Simulation summary

## CsCuO2 (space group Cmcm)
HSE06 results
calculated direct band gap: 3.29 eV
calculated SOC-corrected band gap: 3.02 eV

## TlZnAsO4 (space group P21)
HSE06 results
calculated direct band gap: 4.90 eV
calculated SOC-corrected band gap: 4.63 eV
volumetric mass density: 5.81 g/cm3
E_compound − E_competing phases: -32 meV per atom

## SmBiO4 (space group C2/c)
HSE06 results
remark: 4f levels left out
calculated direct band gap: 2.33 eV

## CuGa3As2Te2 (space group C2)
HSE06 results
calculated direct band gap: 1.00 eV

## Zn2TeSe (space group I-42d)
HSE06 results
calculated direct band gap: 2.29 eV
calculated SOC-corrected band gap: 2.08 eV
experimental value: ZnSe0.5Te0.5 (alloy, F-43m): band gap 2.12 eV, band gap 2.3 eV

## Ta2PdS6 (space group C2/m)
HSE06 results
calculated direct band gap: 0.66 eV
calculated SOC-corrected band gap: 0.31 eV
experimental value: Ta2PdS6 (C2/m): band gap 0.82 eV (nanostructure, 3 layers)

## LiGeSbO5 (space group Cc)
HSE06 results
calculated direct band gap: 4.32 eV
calculated SOC-corrected band gap: 4.33 eV

## Mg(NO3)2 (space group Pa-3)
HSE06 results
calculated direct band gap: 5.95 eV

## defect chalcopyrite CdAl2S4 (space group I-4)
HSE06 results
calculated direct band gap: 4.00 eV
experimental value: band gap 3.82 eV (single crystal, 295 K, transmittance and reflectance)

## CuC2N3 (space group Cmcm)
HSE06 results
calculated direct band gap: 3.62 eV

## SrMg2(PO4)2 (space group P-3), no spin
PBE0 results
calculated direct band gap: 7.44 eV
volumetric mass density: 2.90 g/cm3

## Ga3BN4 (space group Cm)
HSE06 results
calculated direct band gap: 3.67 eV